First-principles data

formula  space group  system  method  result  experiment
Cd2ZnSe3  P3m1  (11-20) surface, 4.2 Å film  PBEsol  surface energy 0.28 J/m2  -
Pt2 Rh1  -  (001)-oriented slab, approximately 12 Å thick, with Ir on the outermost Pt sites  r2SCAN  density of states within about 0.2 eV of the Fermi level 1.750 states/eV per atom  -
monoclinic Ge4 Hf4 Ni1(110) surface  No. 12  3.5 Å thick film  HSE06  work function 4.48 eV  -
Ba1 Ca1 Sn1  -  (001)-oriented slab, approximately 10 Å thick, with Mg on the outermost Ba sites  MVS  ionization potential 3.30 eV  -
Hf2Mo2C3Si  P3m1  -  LAK  density of states within about 0.4 eV of the Fermi level 0.411 states/eV per atom  -
orthorhombic ordered Mg₀.₅Hg₀.₅Te  No. 31  -  r2SCAN  hole mass (harmonic mean over directions) 0.431 m_e; shear modulus (Hill average) 13.73 GPa; Young's modulus (Hill average) 36.84 GPa; Poisson's ratio (Hill average) 0.342; longitudinal speed of sound in a polycrystal 3.148 km/s; transverse speed of sound in a polycrystal 1.544 km/s  -
cubic Ca1 F2(311) surface  No. 225  8.2 Å thick film  HISS  calculated smallest direct gap 8.243 eV  bulk Ca1 F2 (Fm-3m): smallest direct gap = 12.1 eV (far-UV reflectance)
tetragonal Ca1 Mg5 Sc4  No. 123  La on the Sc site (next to 8 Mg and 6 Sc), 1 out of 16  PBEsol  density of states within about 0.4 eV of the Fermi level 1.060 states/eV per atom  -
Be6NiZn  R-3m  (11-20) surface, 9.2 Å film  HSE12  calculated band gap 0.00 eV  -
Y3CuO  Cmcm  (100) surface, 3.6 Å film  MACE-MPA-0 (machine-learned potential)  surface energy 0.77 J/m2  -
rhombohedral Mg1 Te1  No. 166  freestanding sheet, 2-layer-thick film  G0W0+BSE  binding energy of the lowest direct exciton 0.498 eV  -
orthorhombic Al8 Mo1 Ta1 Ti2  No. 25  Zn on the Al site (site 3 of 8), 1 out of 16  BEEF-vdW  density of states within about 0.4 eV of the Fermi level 0.521 states/eV per atom  -
F2 O2 U1  -  freestanding sheet  HISS  electron affinity 4.87 eV  -
cubic ZrV₂O₇  No. 205  H on the O site (next to 1 V), 1 out of 28  PBE0  calculated widest gap near the Fermi level 2.831 eV; calculated gap between filled and empty levels 2.831 eV; net spin moment of the cell 1 μB; largest spin moment on one atom 0.924 μB  undoped ZrV2O7 (Pa-3): optical gap = 2.05 eV (ceramic, 298 K, UV-vis absorption)
hexagonal C2 Ge1 In1 Sc4  No. 187  neutral interstitial Ge, 32-atom simulation cell, with respect to the elemental phases  PET-OMat-S (machine-learned potential)  formation energy 1.43 eV  -
CdHgS2  R-3m  (10-10) surface, 5.9 Å film  r2SCAN  electron affinity 4.02 eV  -
triclinic Cu2 S1 Se3 Si1 Zn1  No. 1  neutral Cu-site vacancy, 40-atom simulation cell, with respect to the elemental phases  PBEsol  formation energy 0.30 eV  -
triclinic F2 O3 Te2  No. 2  freestanding sheet, 1L  rVV10  cleavage energy 0.64 J/m2  -
Au4 In1 Mg1 Sc2  -  (112̄0)-oriented slab, t_film ≈ 12 Å, surface ∥ parent {110}_cubic, outermost In → Ga  optPBE-vdW  density of states within about 0.2 eV of the Fermi level 0.554 states/eV per atom  -
trigonal La2 Lu1 O9 Y3  No. 156  neutral La-site vacancy (site 1 of 2), 45-atom simulation cell, with respect to the elemental phases  PBEsol  formation energy 12.72 eV  -
MgSc2MoO6  R3  Bi substituting for Mg, 1 in 4  mBEEF  net spin moment of the cell 9 μB; largest spin moment on one atom 2.337 μB  -
cubic Ag1 Ca1 H6 Rh1  No. 216  In on the Ca site, 1 out of 8  r2SCAN  substitution energy 4.56 eV  -
YRhZn  -  (10-10) film, about 12 Å thick (on the ordered crystal's own axes)  optB88-vdW  density of states within about 0.2 eV of the Fermi level 0.414 states/eV per atom  -
monoclinic C1 Ge6 Sn5  No. 8  neutral interstitial C, periodic cell with 36 atoms  BEEF-vdW  density of states within about 0.4 eV of the Fermi level 0.126 states/eV per atom  -